Simulation summary

Q: What does DFT-PBEsol give for MgNb₂S₄ (magnesium niobium sulfide) (Pnnm)?
A: The theoretical bandgap is 0.42 eV.

Task: estimate the AM05 result for a (001)-oriented surface of Ca-Zn-Sn compound CaZnSn (Pnma) (7.9 Å film).
Answer: theoretical bandgap 0.00 eV

Q: What does DFT-HSE06 give for Rb2Tl3AgO2S (Pmm2)?
A: The theoretical bandgap is 0.75 eV.

Task: estimate the DFT-HSE06 result for Rh₂B (rhodium boride) (Pnma).
Answer: theoretical bandgap 0.00 eV

Q: What does DFT-PBEsol give for a (110)-oriented film of Mg-Sc-Ir compound MgSc₃Ir₂ (about 9 Å thick (on the ordered crystal's own axes), with Pt for the outermost Ir)?
A: The theoretical bandgap is 0.00 eV.

Q: What does evGW0@r²SCAN give for Mo₃WS₈ (molybdenum tungsten sulfide) (Imm2)?
A: The theoretical bandgap is 1.43 eV.

Task: estimate the DFT-r2SCAN result for a (101)-oriented surface of W-Rh compound WRh (P4/mmm) (6.7 Å film).
Answer: theoretical bandgap 0.00 eV
When bulk WRh (phase not stated) is measured, the band gap is 0 eV (a metal, no gap).

Q: What does DFT-HSE06 give for V2MnRu3 (P4/mmm) (remark: not the ground state)?
A: The theoretical bandgap is 0.00 eV.

Task: estimate the DFT (LDA) result for Heusler FeCo2In (Fm-3m).
Answer: theoretical bandgap 0.00 eV

Q: What does HSEsol give for the Co-Mn-Al-Ga compound Co₄MnAlGa₂ (P4/mmm)?
A: The theoretical bandgap is 0.00 eV.

Q: What does DFT-PBEsol give for the (110) surface of MgPdAuZn (F-43m) (6.6 Å film)?
A: The theoretical bandgap is 0.00 eV.

Q: What does r²SCAN+rVV10 give for BaRuPtO₆ (barium ruthenium platinum oxide) (P312)?
A: The theoretical bandgap is 0.00 eV.

Q: What does DFT-HSE06 give for a (101̄0)-oriented surface of CaZnGe (calcium zinc germanide) (P6̄2m) (17.9 Å film)?
A: The theoretical bandgap is 0.00 eV.

Q: What does SCAN give for MgZnGa₄Se₆Te₂ (C2)?
A: The theoretical bandgap is 1.31 eV.

Task: estimate the DFT-HSE06 result for a (100)-oriented surface of Mg-Ir-Zn compound Mg₂IrZn₂ (C2/c) (9.1 Å film).
Answer: theoretical bandgap 0.00 eV

Q: What does DFT-HSE06 give for a (100)-oriented surface of Zr-Pd-Cu compound ZrPd₂Cu (I4/mmm) (5.9 Å film)?
A: The theoretical bandgap is 0.00 eV.

Q: What does r²SCAN+SOC give for TaV5W6 (Immm)?
A: The theoretical bandgap is 0.00 eV.

Task: estimate the DFT-PBEsol result for a (100)-oriented surface of Mg-Mn-Pd compound MgMnPd₆ (I4mm) (7.8 Å film).
Answer: theoretical bandgap 0.00 eV

Q: What does r²SCAN-L give for a (110)-oriented surface of Ta-Cu-Al compound TaCu₂Al (P4mm) (9.9 Å film)?
A: The theoretical bandgap is 0.00 eV.

Task: estimate the DFT-HSE06 result for a (010)-oriented surface of ZrSb (zirconium antimonide) (Cmcm) (10.4 Å film).
Answer: theoretical bandgap 0.00 eV

Q: What does DFT-PBEsol give for a (101̄0)-oriented surface of Y-Zr-Rh compound Y₂ZrRh₃ (P3̄m1) (8.2 Å film)?
A: The theoretical bandgap is 0.00 eV.

Q: What does DFT-HSE06 give for a (110)-oriented surface of Sc-Fe-Al compound Sc₄FeAl₃ (P4/mmm) (6.8 Å film)?
A: The theoretical bandgap is 0.00 eV.

Q: What does HSEsol give for the (11-20) surface of La2ZnCrO6 (R-3) (11.1 Å film)?
A: The theoretical bandgap is 2.04 eV.

Q: What does DFT-HSE06 give for a (100)-oriented film of In₈Se (indium selenide) (about 11 Å thick)?
A: The theoretical bandgap is 0.00 eV.

Q: What does r²SCAN+SOC give for the (110) surface of AuZn2Ga (P4/mmm) (9.8 Å film)?
A: The theoretical bandgap is 0.00 eV.

Task: estimate the DFT-HSE06 result for Hf₃Cr₃As₂P (P6̄).
Answer: theoretical bandgap 0.00 eV

Q: What does DFT-HSE06 give for a (010)-oriented surface of SnZnO₂ (tin zinc oxide) (Pm) (5.1 Å film)?
A: The theoretical bandgap is 2.22 eV.

Task: estimate the DFT-HSE06 result for a (010)-oriented surface of YbPtGe (ytterbium platinum germanide) (Pnma) (8.7 Å film).
Answer: theoretical bandgap 0.00 eV
In experiments on bulk YbPtGe (Pnma), the band gap is 0 eV (a metal, no gap).

Q: What does HSEsol give for a (100) film of Rb2NbO3F (about 10 Å thick)?
A: The theoretical bandgap is 1.83 eV.

Q: What does DFT-HSE06 give for a (001)-oriented film of Y₂PtSi (yttrium platinum silicide) (about 7 Å thick (on the ordered crystal's own axes), with Sc for the outermost Y)?
A: The theoretical bandgap is 0.00 eV.

Q: What does DFT-HSE06 give for the Sc-Ir-Cu-Zn compound Sc₄IrCu₂Zn (R3̄m)?
A: The theoretical bandgap is 0.00 eV.

Q: What does DFT-PBEsol give for BaPt2GeBi (P21/m)?
A: The theoretical bandgap is 0.00 eV.